{"compound": "BaH₂", "space_group": "Pnma, No. 62", "system": "uniaxial strain ε = -2.4% along [100]", "method": "HSE06@PBE", "calculated smallest valence-to-conduction band gap at the same k-point [eV]": 4.332}
{"compound": "ordered In₀.₅Ga₁.₅O₃", "space_group": "Cm, No. 8", "system": "biaxial ε_∥ = +1%, (001) plane", "method": "HSE06@PBE", "calculated smallest valence-to-conduction band gap at the same k-point [eV]": 3.151, "lab value": "In0.5Ga1.5O3 (alloy, monoclinic beta-Ga2O3 type (dominant), C2/m): band gap = 4.55 eV (film)"}
{"compound": "KCaZrTaO6", "space_group": "F-43m", "system": "at 4 GPa", "method": "HSE06@PBE", "calculated smallest valence-to-conduction band gap at the same k-point [eV]": 4.656}
{"compound": "AsSb3Se2Te4", "space_group": "Pm", "method": "HSE06@PBE", "calculated smallest valence-to-conduction band gap at the same k-point [eV]": 0.452}
{"compound": "CuScS₂", "space_group": "P3m1, No. 156", "method": "DFT (PBEsol)", "calculated smallest valence-to-conduction band gap at the same k-point [eV]": 1.486, "lab value": "smallest direct gap = 2.3 eV (optical absorption)"}
{"compound": "ZnCdSSe", "space_group": "R3m, No. 160", "method": "PBE0", "calculated smallest valence-to-conduction band gap at the same k-point [eV]": 2.452, "lab value": "Cd0.5Zn0.5S0.5Se0.5 (wurtzite, P63mc): band gap = 2.45 eV (film, 300 K, optical transmission)"}
{"compound": "ZrSc₂PbO₆", "space_group": "R32, No. 155", "system": "at p = 8 GPa", "method": "DFT (PBEsol)", "calculated smallest valence-to-conduction band gap at the same k-point [eV]": 2.187}
{"compound": "In3GaP4", "space_group": "P-43m", "system": "-3.6% uniaxial strain along [110], other dimensions held", "method": "GW (G0W0 from PBE)", "calculated smallest valence-to-conduction band gap at the same k-point [eV]": 1.415, "lab value": "In0.75Ga0.25P (P63mc): band gap = 1.6 eV (nanostructure, 10 K, photoluminescence assigned to band-to-band emission)"}